Calculations on Nb2Cu3S8 (P-3m1) with PBEsol+SOC yield a calculated E_gap of 0.00 eV. With DFT-r2SCAN, we obtain for KTlCl4 (I41/a) (+1.5% biaxial strain in the (100) plane) a calculated E_gap of 2.75 eV. Calculations on Pt5SSe8Te (P3m1) ((0001) plane strained biaxially by -1%) with DFT (LDA) yield a calculated E_gap of 0.00 eV. Calculations on YbPd3B (Pm-3m) with DFT-HSE06 yield a calculated E_gap of 0.00 eV. With MS-B86bl, we obtain for Co2TaB4 (Immm) a calculated E_gap of 0.00 eV. Experimentally, unstrained BeO (wurtzite, P63mc) has a band gap of 10.6 eV. With GW (G0W0@PBEsol), we obtain for beta-beryllium monoxide ((001) plane strained biaxially by -0.5%) a calculated E_gap of 10.02 eV. With vdW-DF-C09, we obtain for IrSrBaO4 (Cmcm) a calculated E_gap of 0.00 eV. Calculations on Co3Ge (P6_3/mmc) with MS-PBEl yield a calculated E_gap of 0.00 eV. With DFT-r2SCAN, we obtain for Mg4HgSe2Te3 (R3m) (+1.6% uniaxial deformation along [11-20], cell otherwise fixed) a calculated E_gap of 1.14 eV. With DFT-HSE06, we obtain for CuAgCl6 (R-3) (under 3 GPa) (remark: doubtful) a calculated E_gap of 0.35 eV. Experiment gives unstrained BaZrN2 (P4/nmm) a band gap of 1.97 eV (polycrystal, optical absorption edge). Calculations on BaZrN2 (P4/nmm) (+3% uniaxial strain along [001], other dimensions held) with DFT-HSE06 yield a calculated E_gap of 2.18 eV. With DFT-HSE06, we obtain for PdO2F (C222_1) (+3% biaxial (010) strain at constant perpendicular cell length) a calculated E_gap of 0.00 eV. With DFT-r2SCAN, we obtain for V3GeN2 (P63/mmc) (on the lattice of Ti3GeN2) (remark: doubtful) a calculated E_gap of 0.00 eV. With CAM-B3LYP, we obtain for CrLiCs2H6 (P-3m1) (at the lattice parameters of Rb2LiCrH6) a calculated E_gap of 8.10 eV. Calculations on C5H13Cl3N2Zn (P2_1) (under 8 GPa) with DD-PBE0 yield a calculated E_gap of 8.59 eV. As measured, unstrained TiS2 (C6, P-3m1) has an optical gap of 0.7 eV (298 K, Ti1+xS2, x near 0). Calculations on 1T-titanium disulphide (P-3m1) (ε_[0001] = -1%, uniaxial) with GFN1-xTB (tight binding) (remark: doubtful: it relaxed to a cell whose proportions differ from the given one's by over 8%) yield a calculated E_gap of 0.00 eV. Calculations on KMnVF6 (P312) (-3% biaxial strain in the (0001) plane) with SCAN0 yield a calculated E_gap of 5.01 eV. Experiment gives BiY2O2 (I4/mmm) at ambient pressure a band gap of 0 eV (a metal, no gap). With DFT-PBEsol, we obtain for BiY2O2 (I4/mmm) (under 7.5 GPa) a calculated E_gap of 0.00 eV. Calculations on W3Ge (Pm-3n) with DFT-HSE06 yield a calculated E_gap of 0.00 eV. Calculations on Pd2Co7La3 (R-3m) (at the lattice parameters of La3Ir7Pd2) with DFT-HSE06 (remark: doubtful: the cell isn't fully relaxed) yield a calculated E_gap of 0.00 eV. With DFT-HSE06, we obtain for Cu3TlSe2 (C2/m) (+3% biaxial (001) strain at constant perpendicular cell length) a calculated E_gap of 1.15 eV. Calculations on C6H10O6 (C2) with GW (G0W0@HSE06) yield a calculated E_gap of 8.66 eV. Calculations on C3H6MoN2O6 (P2_1/m) (under 1.5 GPa) with GW (G0W0@r²SCAN) yield a calculated E_gap of 5.41 eV. With DFT-HSE06, we obtain for Ga5In2P7 (R3m) a calculated E_gap of 1.77 eV.